MnFeIr2Co2Ga2 in P-4m2 by r²SCAN → V/N 13 Å³ per atom
CdNa6Sn2 in C2/m, 4 GPa by LDA → V/N 23 Å³ per atom
Co2GeMn in Fm-3m, (001) plane strained biaxially by -1.5% by MS-PBEl → V/N 11 Å³ per atom
uranium nitride chloride (UNCl) in P4/nmm by rVV10 → V/N 18 Å³ per atom [experimental value: volume = 17.97 Å³/atom (diffraction)]
CoPd6Si7 in P4/mmm by GGA-PBEsol → V/N 13 Å³ per atom
Nb3MoAs6 in Cm, at 9 GPa by PET-OMAD-S (machine-learned potential) → V/N 17 Å³ per atom
PtNi3Si2 in P-6m2, at 1.5 GPa by r²SCAN → V/N 12 Å³ per atom
Cu2LiY2 in P4/mbm by PET-OMat-S (machine-learned potential) → V/N 21 Å³ per atom
HfN2W3 in P4mm by PET-OMat-S (machine-learned potential) → V/N 13 Å³ per atom
Fe3Ni2Pd2Pt in Amm2, (010) plane strained biaxially by -1% by PET-OMat-S (machine-learned potential) → V/N 13 Å³ per atom
B8CrW in Pmn21, 4 GPa by GGA-PBEsol → V/N 8 Å³ per atom
Ga4P2AsSb in P3m1, +3% biaxial strain in the (0001) plane by r²SCAN → V/N 24 Å³ per atom